Simulation summary

r²SCAN with HSE06 band edges gives Ba on AlGaSb2(110) (remark: this method failed a lab check: a barrier's change between two contacts on one III–V crystal; this method failed a lab check: a barrier's change between two nitrides or other such compounds on Si or Ge) an electron barrier height of 0.266 eV and a hole barrier height of 0.581 eV.
r²SCAN+rVV10 gives BaSiO3 (001) deposited on BaTe3 (100) a separation work of 0.254 J/m2, a closest atomic contact across the interface of 2.67 Å and an interface dipole barrier of -0.739 eV.
r²SCAN+rVV10 with HSE06 band edges gives I4/mcm Ta2B(001) on Fm-3m SrO(100) (remark: this method failed a lab check: a barrier's change between two metals on one substrate) an electron barrier height of 0.441 eV and a hole barrier height of 4.33 eV.
HSE06 with r²SCAN's spin-orbit shift gives 1L-PtSSe/1L-MoSi2N4 a computed band gap of the bottom layer of 2.40 eV and a computed band gap of the top layer of 2.11 eV.
r²SCAN+rVV10 predicts that the LaAlO3 (11−20) (rhombohedral perovskite type)–Ni (111) interface has an interfacial separation of 1.56 Å.
r2SCAN predicts that KCaAl2F9 (space group C2221) has a cell volume per atom of 13 A^3/atom. In the lab, it shows a volume of 12.83 Å³/atom (diffraction).
r2SCAN gives Ru on CdSe(000-1) an interfacial energy of 1.48 J/m2.
r2SCAN gives Ni2Si/BP (001) an interfacial energy of 1.30 J/m2.
r2SCAN gives the La3YO6(11-23) surface (space group R-3) a surface energy γ of 1.0 J/m2.
r²SCAN+rVV10 gives TiSi2 (010) [Fddd] deposited on Cu2SnTe3 (101), coincidence cell 2 a separation work of 1.41 J/m2, a closest atomic contact across the interface of 2.30 Å and a contact potential across the interface of 0.0965 eV.
r²SCAN+rVV10 predicts that cubic GaN (110) deposited on Ag2GeO3 (011) has a separation work of 1.83 J/m2, a closest atomic contact across the interface of 1.94 Å and an interface dipole barrier of 0.706 eV.
r²SCAN+rVV10 with HSE06 band edges predicts that BeF2 (10-10)/rhombohedral Al2O3 (01-12) has a VBO (film − the substrate) of -3.09 eV and a CBO (film − the substrate) of -0.222 eV.
r²SCAN+rVV10 with HSE06 band edges predicts that AlF3 (10-14)/Ag2GeO3 (001) has a VBO (film − the substrate) of -4.66 eV and a CBO (film − the substrate) of 4.85 eV.
r²SCAN+rVV10 with HSE06 band edges gives HfO2 (011) [Pbca]/CaPdF6 (01-12) a VBO (film − the substrate) of 2.04 eV and a CBO (film − the substrate) of 3.62 eV.
r2SCAN predicts that MgNi2P (space group Pnma) has a shear modulus μ of 68 GPa and an elastic modulus (E) of 178 GPa.
r²SCAN+rVV10 with HSE06 band edges gives the Zr (0001)–ML GeSe interface (remark: the sheet didn't stay whole; this method failed a lab check: a barrier's change between two contacts, against spectra) an electron barrier height of 1.17 eV and a hole barrier height of 0.696 eV.